cubic perovskite SrTiO3 by MACE-MPA-0+D3(BJ) (machine-learned potential) -> K0 180 GPa [observed: bulk modulus = 177 GPa (cubic perovskite, resonant ultrasound spectroscopy)]
TiWTe8 [P422, tetragonal] by PBE -> K0 32 GPa